Computed values

Compound, Symmetry, System, lab value, Method, Remark, Result
Sr₃In₂P₄, "Pnnm, No. 58", -, -, r2SCAN+rVV10, -, lattice thermal conductivity along a at 300 K by the Boltzmann equation in r2SCAN 2.11 W/(m K); lattice thermal conductivity along b at 300 K by the Boltzmann equation in r2SCAN 2.16 W/(m K); lattice thermal conductivity along c at 300 K by the Boltzmann equation in r2SCAN 4.70 W/(m K); free path beyond which half of the heat is carried at 300 K by the Boltzmann equation in r2SCAN 42.1 nm; mean lattice thermal conductivity with one isotope of each element at 300 K by the Boltzmann equation in r2SCAN 3.00 W/(m K); share of the heat-carrying phonons' scattering that is by four-phonon collisions at 300 K by the Boltzmann equation in r2SCAN 10.7 %
Ni8Rh3, C2/m, -, -, r2SCAN, -, volume 11.6 Å³/atom
MnVO₄, "Imma, No. 74", -, -, r2SCAN+U, -, density 4.46 g/cm³; energy above competing phases 5 meV/atom
SiS, "Pnma, No. 62", -, -, r2SCAN+rVV10, -, net magnetic moment 0.00 μB/atom
Nb₄InC₂, "Cmcm, No. 63", -, -, r2SCAN, -, bulk modulus 204 GPa
Zn3MoN4, Pmn21, -, -, r2SCAN, -, lattice thermal conductivity along a at 300 K by the Boltzmann equation in r2SCAN 30.31 W/(m K); lattice thermal conductivity along b at 300 K by the Boltzmann equation in r2SCAN 28.82 W/(m K); lattice thermal conductivity along c at 300 K by the Boltzmann equation in r2SCAN 35.15 W/(m K); free path beyond which half of the heat is carried at 300 K by the Boltzmann equation in r2SCAN 219.4 nm; mean lattice thermal conductivity with one isotope of each element at 300 K by the Boltzmann equation in r2SCAN 33.79 W/(m K); share of the heat-carrying phonons' scattering that is by four-phonon collisions at 300 K by the Boltzmann equation in r2SCAN 7.0 %
CrMn4Co10Ga5, R-3m, -, -, r2SCAN, the magnetic order is undecided, largest atomic moment 3.09 μB; magnetisation 0.00 T; size of the spin polarisation at Fermi level 0.00 %; lead of parallel spins over the best other order -2 meV per magnetic atom
RaBaDy₄O₈, "Pmc2₁, No. 26", -, -, PBE0, -, density 8.59 g/cm³; energy above competing phases 6 meV/atom
monoclinic La₂SiO₅, -, -, -, Boltzmann equation in the hybrid HSE06, -, "share of the lattice thermal conductivity that is tunnelling between modes at 300 K by the Boltzmann equation in HSE06 16.29 %; ratio of the best direction's lattice thermal conductivity to the worst's at 300 K by the Boltzmann equation in HSE06 1.36; lattice thermal conductivity in its worst direction at 300 K by the Boltzmann equation in HSE06 2.54 W/(m K); mean width of the phonons, as a share of their frequency, at 300 K by the Boltzmann equation in HSE06 2.64 %; mean lattice thermal conductivity at 300 K by the Boltzmann equation in HSE06 2.98 W/(m K); mean lattice thermal conductivity in HSE06 at 300 K in grains of 20 nm 1.6 W/(m K)"
Sc₃MoO₆, "R3̄, No. 148", -, -, r2SCAN, -, free path beyond which half of the heat is carried at 300 K by the Boltzmann equation in r2SCAN 64.4 nm; share of the heat-carrying phonons' scattering that is by four-phonon collisions at 300 K by the Boltzmann equation in r2SCAN 2.6 %
chalcopyrite CdSiAs2, I-42d, -, band gap = 1.55 eV, HSE06, -, computed band gap 1.43 eV
AuScS₂, "R3̄m, No. 166", -, -, r2SCAN, -, density 5.59 g/cm³; energy above competing phases 23 meV/atom; cohesive energy 4.71 eV/atom
antiperovskite Y₃TlC, "Pm3̄m, No. 221", -, -, r2SCAN, -, "share of the positive part of the expansion at 300 K that modes with a negative Grüneisen parameter cancel, by r2SCAN 0.00 %; mean linear thermal expansion at 300 K in the full quasi-harmonic approximation by r2SCAN 8.8 10⁻⁶/K"
La₂InTe, "R3̄m, No. 166", (101̄4) slab, -, r2SCAN, -, work function 2.61 eV
Ba₃Ti₃O₆(BO₃)₂, "P31m, No. 157", -, Ba3Ti3O6(BO3)2 (P-62m): volume = 13.03 Å³/atom (diffraction), r2SCAN, -, volume 12.9 Å³/atom
Fe₆AlB₂, "Immm, No. 71", -, -, "r2SCAN, from the optical spectrum", -, plasma energy of the free electrons 2.90 eV
Mg₃TeSe₂, "C2/c, No. 15", -, -, r2SCAN, -, bulk modulus 59 GPa
Ni₂₁Ge₂B₆, "Fm3̄m, No. 225", -, -, "r2SCAN, with independent particles", -, film's extinction coefficient k at 193 nm 1.97; film's refractive index n at 193 nm 1.47; thickness for an optical density of 3 at 193 nm 55 nm
NaCuO₂, "C2/m, No. 12", -, -, r2SCAN+U, -, shear modulus 38 GPa; Young's modulus 97 GPa
SrGaGe, P63/mmc, -, -, rev-vdW-DF2, -, volume 24.9 Å³/atom
LaCrSbO₆, "Cc, No. 9", -, -, r2SCAN+U, -, largest atomic moment 1.69 μB; magnetisation 0.00 T; lead of parallel spins over the best other order -1 meV per magnetic atom
V₂SnC MAX phase, "P6₃/mmc, No. 194", -, -, "r2SCAN, from the optical spectrum", -, plasma energy of the free electrons 4.74 eV
ZrSnO4, Cmmm, -, -, perturbation theory (r2SCAN), -, "electronic permittivity, as AMSET was given it 4.3"
cubic BaCl2, Fm-3m, (331) surface, -, r2SCAN+rVV10, -, surface energy 0.36 J/m2